r2SCAN predicts that Zn2SeO in P-4m2 has a cell volume per atom of 16 Å³/atom.

EAM (force field) predicts that Pt2NiCu5 in C2/m (remark: without LO-TO splitting) has a highest optical phonon frequency at Γ of 275 cm^-1.

rVV10 gives C2N2Se3 in Pnma a hole effective mass (harmonic mean over directions) of 1.143 m_0.

rev-vdW-DF2 gives alpha-MoO3 in Pnma (+2.4% biaxial strain in the (010) plane) a cell volume per atom of 13 Å³/atom. Experimentally, unstrained MoO3 (Pnma) has a volume of 12.68 Å³/atom (diffraction).